Computed values

Ba₂ZnF₆ in I4/mmm by DFT-r2SCAN -> heat of formation -3.66 eV per atom
Cs₃NbCl₈ in P6₃mc by r2SCAN+rVV10 -> mean atomic volume 32.4 A^3/atom
BaNb2O6 in P-31m, no spin by DFT-r2SCAN -> mass density 4.95 g cm⁻³, cohesive energy Ec 6.65 eV per atom [observed: BaNb2O6 (phase not stated): density = 5.44 g/cm³]
BaMnF₅ in P2₁2₁2₁ by derived from the RPA on the spins' coupling (on r2SCAN+U's orbitals) -> RPA energy of the ferromagnetic state relative to the most stable antiparallel order 0.6 meV per magnetic atom
C₂S₇Cl₆ in P-1 by r2SCAN+rVV10 -> heat of formation -0.12 eV per atom
ScPt₂B in P6₂22 by DFT-r2SCAN -> mass density 12.29 g cm⁻³, formation energy ΔEcp relative to the most competing phases 11 meV/atom, cohesive energy Ec 6.38 eV per atom, N(EF) 0.16 per eV per atom
Mn6C in Cmcm by DFT-r2SCAN (remark: the magnetic order is undecided) -> net spin moment 0.06 μ_B/atom
MnAl₄ in I4/m by DFT-r2SCAN -> heat of formation -0.15 eV per atom [observed: MnAl4 (P63/mmc): formation enthalpy = -108.4 kJ/mol]